[optB88-vdW] Hf₅Te₄ (I4/m), manganese at the hafnium position (Mn(Hf)) (13-fold site), 1 in 15: average DOS within approximately ±0.4 eV of the Fermi level = 0.631 states/eV per atom, spin polarization around the Fermi energy = 2.25 %, net μ_spin per cell = 2.936 μB, largest local magnetic moment (spin contribution) = 3.608 μB
[HISS] BiTaO4 (Cm), (010) surface, 3.9 Å film: calculated smallest direct gap = 5.156 eV [experiment: bulk BiTaO4 (P-1): band gap 2.77 eV (powder, UV-visible diffuse reflectance)]
[SevenNet-0+D3(BJ) (machine-learned potential)] BaSrTl4O4 (P2/m): enthalpy of formation = -1.49 eV per atom
[PBEsol] Zn₃Y (001) surface (Pnma), 9.9 Å film: E_surf = 1.32 J m-2
[r2SCAN] Ca3NiIn3Ge2 (P-62m): cell parameter a = 7.328 Å, lattice parameter c = 4.325 Å, mass density = 5.521 g/cc, avg. NN distance rNN = 2.881 Å, shortest interatomic distance d_min = 2.787 Å
[HSE06+D3] YSI (Pmmn), freestanding sheet, 1 layer: cleavage energy Ecl = 0.12 J m-2
[WC] NiAu4Sn10 (R-3m): average DOS within approximately ±0.4 eV of the Fermi level = 0.464 states/eV per atom
[r2SCAN] Co₁₂Mo₂WTa (P-6m2), vanadium at the molybdenum position, 1 in 6 (remark: doubtful): cell parameter a = 5.069 Å, lattice parameter c = 8.166 Å, average distance from the impurity site to the 12 nearest atoms = 2.521 Å, relative change in volume per atom = -0.371 %
[r2SCAN+D3(BJ)] 2H-AlCuO₂ (10-10) surface (P6₃/mmc), 9.9 Å film: E_surf = 1.42 J m-2
[r2SCAN] Cu₂Ag₃ (110) surface (I4/mmm), 4.0 Å film: avg. NN distance rNN = 2.549 Å, slab thickness d between the centres of the outermost atoms = 2.077 Å, shortest interatomic distance d_min = 2.335 Å
[PBEsol] MoCu (P4/mmm), (110) surface, 3.6 Å film: calculated band-gap energy = 0.00 eV
[HSE06] coesite (SiO₂), beryllium at the silicon position (Be(Si)) (site 2 of 2), 1 in 8: cell parameter a = 7.149 Å, unit-cell parameter b = 12.50 Å, lattice parameter c = 7.151 Å, average distance from the impurity site to the 4 nearest atoms = 1.579 Å, relative change in volume per atom = 0.486 %